{"compound": "ZrHfO4", "space_group": "#88", "method": "GGA-PBE", "ρ_calc [g/cc]": 8.102, "mean nearest-neighbour distance [angstrom]": 2.061, "lattice parameter a [angstrom]": 5.098, "length of lattice vector c [angstrom]": 10.53, "minimum distance from Zr to any other atom [angstrom]": 2.081}
{"compound": "Cs2RbInF6", "space_group": "Fm-3m", "system": "-3% uniaxial strain along [111]", "method": "GGA-PBEsol", "atomic volume [Å3/atom]": 20.9}
{"compound": "Sn2RbPCl6", "space_group": "#123", "system": "ε_biax = -1.2% in the (100) plane", "method": "SCAN", "N(E) within ~0.2 eV of EF [states/eV per atom]": 1.397}
{"compound": "Zr3HfO8", "space_group": "#115", "system": "ε_biax = +0.75% in the (001) plane", "method": "GGA-PBE", "calculated band gap [eV]": 3.98}
{"compound": "ZnCuMg2O4", "space_group": "#99", "method": "r²SCAN+rVV10", "N(E) within ~0.2 eV of EF [states/eV per atom]": 0.128, "spin polarisation in the vicinity of the Fermi level [%]": -92.93, "largest atomic spin magnetic moment [Bohr magnetons]": 0.632}
{"compound": "CoSrOSe", "space_group": "#63", "method": "GGA-PBEsol", "ρ_calc [g/cc]": 5.728, "mean nearest-neighbour distance [angstrom]": 2.206, "lattice parameter a [angstrom]": 3.832, "lattice constant b [angstrom]": 12.63, "length of lattice vector c [angstrom]": 5.787, "avg. NN distance at the Sr site (10 neighbors) [angstrom]": 2.978}
{"compound": "BiLiTeO6", "space_group": "#74", "method": "r²SCAN+rVV10", "direction-averaged hole mass mh (harmonic mean) [m_e]": 3.038}
{"compound": "NbTaO5", "space_group": "#11", "method": "HSE06@PBE", "calculated minimum vertical band gap [eV]": 4.833}
{"compound": "Fe3Pd2", "space_group": "#139", "method": "SevenNet-0 (machine-learned potential)", "elastic tensor component C44 [GPa]": 148.1}
{"compound": "AlGaIn2Sb4", "space_group": "#25", "method": "DFT-LDA", "speed of sound (shear waves, polycrystal) [km/s]": 2.223, "ΘD (elastic) [K]": 235.1}
{"compound": "ZnMg6Se7", "space_group": "#166", "method": "GGA-PBEsol", "conduction-band effective mass [m_e]": 0.31}
{"compound": "Bi3Sb5", "space_group": "#8", "system": "Cm atomic arrangement with 58% mixed pairs", "method": "r²SCAN", "calculated band gap [eV]": 0.00}
{"compound": "Nb2LiKO6", "space_group": "#146", "method": "GGA-PBE", "ρ_calc [g/cc]": 3.496, "mean nearest-neighbour distance [angstrom]": 1.989, "lattice parameter a [angstrom]": 5.356, "length of lattice vector c [angstrom]": 18.80, "avg. NN distance at the K site (6 neighbors) [angstrom]": 2.792}
{"compound": "MoSSe", "space_group": "P-6m2", "system": "+1.6% biaxial strain in the (0001) plane", "method": "PBE+D3(BJ)", "atomic volume [Å3/atom]": 18.9}
{"compound": "FeZrBC", "space_group": "#99", "method": "GGA-PBEsol", "formation energy from the elements [eV per atom]": -0.43}
{"compound": "SnO", "system": "two-dimensional (2D) nanosheet, uniaxial strain of +4% in the sheet plane, transverse to the shortest primitive vector", "method": "WC", "ionisation energy [eV]": 5.46}
{"compound": "InAg", "space_group": "#166", "method": "r²SCAN", "N(E) within ~0.2 eV of EF [states/eV per atom]": 0.350}
{"compound": "SnSe2", "system": "two-dimensional (2D) nanosheet, in-plane εxx = εyy = +1.2%", "method": "DFT-LDA", "calculated minimum vertical band gap [eV]": 1.076}
{"compound": "Zn7MgTe8", "space_group": "#6", "system": "uniaxial strain ∥ [100]: +2.4%", "method": "GGA-PBEsol", "atomic volume [Å3/atom]": 28.9}
{"compound": "FeZn2O6", "system": "two-dimensional (2D) nanosheet", "method": "GGA-PBEsol", "remark": "doubtful", "N(E) within ~0.2 eV of EF [states/eV per atom]": 0.556, "largest atomic spin magnetic moment [Bohr magnetons]": 2.325, "spin polarisation in the vicinity of the Fermi level [%]": 13.98}
{"compound": "HfTiSi", "space_group": "#194", "system": "ε_biax = +1.2% in the (0001) plane", "method": "GGA-PBEsol", "remark": "without LO-TO splitting", "highest Γ-point phonon frequency [1/cm]": 330}
{"compound": "FeKSe2", "space_group": "#15", "method": "GGA-PBEsol", "atomic volume [Å3/atom]": 25.6}
{"compound": "NiPdGeSi", "space_group": "#6", "system": "+2.4% strain along the [100] axis, no transverse cell relaxation", "method": "GGA-PBE", "calculated band gap [eV]": 0.00}
{"compound": "Pb3Zn", "space_group": "#194", "method": "SevenNet-l3i5 (machine-learned potential)", "formation energy from the elements [eV per atom]": 0.10}
{"compound": "Hg8S7Se", "space_group": "#156", "method": "MACE-MPA-0 (machine-learned potential)", "wavenumber of the lowest-lying optical phonon at the Brillouin zone centre (negative if imaginary) [1/cm]": 13.35}
{"compound": "Bi2OSe2", "space_group": "#129", "method": "rev-vdW-DF2", "atomic volume [Å3/atom]": 24.3}
{"compound": "MgAs2O6", "space_group": "Cmmm", "method": "MACE-MPA-0 (machine-learned potential)", "bulk elastic modulus [GPa]": 146}
{"compound": "Ga3InB4O12", "space_group": "#155", "system": "ε_biax = -1.6% in the (0001) plane", "method": "MACE-MPA-0+D3(BJ) (machine-learned potential)", "strain-induced change in total energy [meV atom⁻¹]": 7.562, "average in-plane stress (tensile positive) [GPa]": -8.060}
{"compound": "Y2MgTe4", "space_group": "#187", "method": "MS2", "calculated band gap [eV]": 1.31}
{"compound": "Al2LaNaGe2", "space_group": "#25", "method": "r²SCAN", "N(E) within ~0.2 eV of EF [states/eV per atom]": 0.342}
{"compound": "Cd2SeTe", "space_group": "#156", "method": "PBE+D3(BJ)", "modulus of rigidity (Hill average) [GPa]": 10.38, "polycrystalline Young's modulus (Hill) [GPa]": 29.01, "elastic tensor component C11 [GPa]": 59.97, "elastic tensor component C12 [GPa]": 42.40, "elastic tensor component C13 [GPa]": 36.15}
{"compound": "half-Heusler MnNiSb", "expt.": "saturation moment per atom 1.283 μB", "method": "DFT-LDA", "magnetization M [μB per atom]": 1.32}